DFT results

formula  symmetry  case  method  remark  result  experimental value
stishovite (silicon dioxide)  -  -1% strain applied along the [110] axis  PBEsol  without LO-TO splitting  highest optical phonon frequency at Γ 939 cm^-1  unstrained SiO2 (P42/mnm): highest zone-centre phonon 966.2 cm⁻¹ (Raman)
rubidium  Im-3m, no. 229  +2.4% biaxial (111) strain at constant perpendicular cell length  PBE  -  in-plane ρλ product 25.66 10⁻¹⁶ Ω m²; ρλ along the c-axis 25.75 10⁻¹⁶ Ω m²  -
AlSb  F-43m  +3% uniaxial strain along [110]  PBE+D3  -  V/N 30.2 Å³ per atom  unstrained AlSb (F-43m): volume 28.86 Å³/atom (diffraction)
Cd4SeS3  Cm, no. 8  -  vdW-DF-cx  -  theoretical bandgap energy 1.07 eV  -
NaSbTe2  R-3m, no. 166  -  PET-OMAD-S (machine-learned potential)  -  elastic constant C44 18.55 GPa; VRH Poisson's ratio 0.273; longitudinal sound velocity v_l (polycrystalline) 3.123 km/s; polycrystalline shear wave velocity 1.744 km/s; θ_D from elastic constants 183.8 K  -
platinum  Fm-3m, no. 225  -  PBEsol  -  elastic constant C44 74.83 GPa; free-carrier plasma energy averaged over all directions 8.880 eV; ρ_0λ averaged over transport directions 3.432 10⁻¹⁶ Ω m²; VRH Poisson's ratio 0.396; longitudinal sound velocity v_l (polycrystalline) 4.171 km/s; polycrystalline shear wave velocity 1.735 km/s  C44 76.5 GPa (single crystal, 300 K), plasma energy 5.15 eV (fcc, optical), Poisson's ratio 0.39 (298 K, annealed), longitudinal speed of sound 3988 m/s, or 3.988 km/s (polycrystal, 293 K), transverse speed of sound 1.747 km/s (cubic, 0 K)
Heusler ScNi2Sn  -  -  r2SCAN  -  calculated density 7.768 g/cm³; ⟨d_NN⟩ 2.692 Å; a-axis length 6.217 Å; ⟨d⟩ from the Sc site to its 8 NNs 2.692 Å  a = 6.228 Å (diffraction)
ZrTaB2  P4/mmm, no. 123  -  MACE-MPA-0 (machine-learned potential)  without LO-TO splitting  highest optical phonon frequency at Γ 580 cm^-1  -
cubic caesium germanium bromide  -  -  HSE06@PBE  -  theoretical E_g (direct) 0.779 eV  -
nickel disilicide  Fm-3m, no. 225  under an applied pressure of 2 GPa  r2SCAN  -  DOS within ~0.2 eV of E_F 0.268 states/eV per atom; average electron speed at the Fermi level 6.598 10⁵ m/s; free-carrier plasma energy averaged over all directions 5.293 eV; ρ_0λ averaged over transport directions 13.90 10⁻¹⁶ Ω m²  NiSi2 (Fm-3m) at ambient pressure: plasma energy 4.6 eV (Drude fit to optical constants)
Ba  Im-3m  +2.4% uniaxial strain along [111]  PET-MAD-S 1.6 (machine-learned potential)  -  V/N 64.3 Å³ per atom  unstrained Ba (Im-3m): volume 62.50 Å³/atom (5 K, diffraction)
ZnO  F-43m  -2.4% uniaxial strain along [110]  PBEsol  -  VRH Poisson's ratio 0.384; longitudinal sound velocity v_l (polycrystalline) 5.899 km/s; polycrystalline shear wave velocity 2.559 km/s; θ_D from elastic constants 379.1 K  unstrained ZnO (P63mc): Poisson's ratio 0.34, Debye temperature 415 K; unstrained ZnO (hexagonal, point group 6mm, P63mc): longitudinal speed of sound 6400 m/s, or 6.4 km/s (single crystal, extensional mode); unstrained ZnO (wurtzite, P63mc): transverse speed of sound 2.857 km/s (single crystal, 298 K, Hill average from single-crystal constants, ultrasonic pulse)
Ta2RhAl5  P4/mmm, no. 123  -  PBEsol  -  theoretical bandgap energy 0.00 eV  -
BaAu2S2  I4/mmm, no. 139  -  PBE  without LO-TO splitting  highest optical phonon frequency at Γ 221 cm^-1  -
LaI  P63/mmc  -  r2SCAN  -  compression modulus 44 GPa  -
Nb3Ag  Cmmm, no. 65  -  r2SCAN  -  V/N 17.8 Å³ per atom  -
SrAlSi  P-6m2  -  PBEsol  -  E_f -0.42 eV atom⁻¹  -
AlIn3P4  P-43m, no. 215  -  PET-OMat-S (machine-learned potential)  -  average lattice thermal conductivity at room temperature 32.55 W/(m K); directionally averaged lattice thermal conductivity at room temperature without isotope scattering 32.77 W/(m K)  -
2H-silicon carbide  P6_3mc, no. 186  biaxial ε_∥ = -1.5%, (10-10) plane  PBEsol  -  V/N 10.1 Å³ per atom  unstrained SiC (P63mc): volume 10.34 Å³/atom (diffraction)
rock-salt calcium sulphide  -  biaxial ε_∥ = +0.75%, (001) plane  GLLB-SC  -  theoretical bandgap energy 4.59 eV  unstrained CaS (Fm-3m): band gap 4.41 eV
B2 MgAg  Pm-3m  at 5 GPa  LDA  -  V/N 16.1 Å³ per atom  MgAg (Pm-3m) at ambient pressure: volume 18.00 Å³/atom (diffraction)
TiNb2CN2  P-6m2, no. 187  -  r2SCAN  -  V/N 10.7 Å³ per atom  -
3R-tungsten disulphide  -  -  rev-vdW-DF2  -  elastic constant C33 47.36 GPa; elastic constant C44 16.82 GPa; VRH Poisson's ratio 0.213  -
CsCl-type MgRh  Pm-3m  -  LDA  -  compression modulus 141 GPa  -
MoSi2-type Ti2Pd  I4/mmm, no. 139  biaxial ε_∥ = +0.75%, (001) plane  MEAM (force field)  doubtful: it relaxed to a cell whose proportions differ from the given one's by over 8%  strain-induced change in total energy 0.713 meV atom⁻¹; average in-plane normal stress (+ tensile, − compressive) 0.957 GPa  -
rock-salt barium telluride  -  -  PET-OMAD-S (machine-learned potential)  -  compression modulus 30 GPa  bulk modulus 35.8 GPa
zinc-blende ZnTe  -  under an applied pressure of 2 GPa  GW (G₀W₀@PBEsol)  -  theoretical E_g (direct) 2.427 eV  ZnTe (cubic, F-43m) at ambient pressure: band gap 2.26 eV (300 K)
MgZnO2  P4/mmm, no. 123  biaxial ε_∥ = +2.4%, (001) plane  rigid-ion Morse (force field)  -  V/N 9.6 Å³ per atom  -
TiWN2  P-6m2, no. 187  -  LDA  -  V/N 9.6 Å³ per atom  -
TaNbMoP3  P3m1  -  PET-OMat-S (machine-learned potential)  -  E_f -0.85 eV atom⁻¹  -
ZrVC2  R3m, no. 160  -  PBE  -  DOS within ~0.2 eV of E_F 0.615 states/eV per atom; average electron speed at the Fermi level 2.636 10⁵ m/s  -
In2AlP2Sb  I-4m2, no. 119  -  PBEsol  -  CBM effective mass 0.06 m_e  -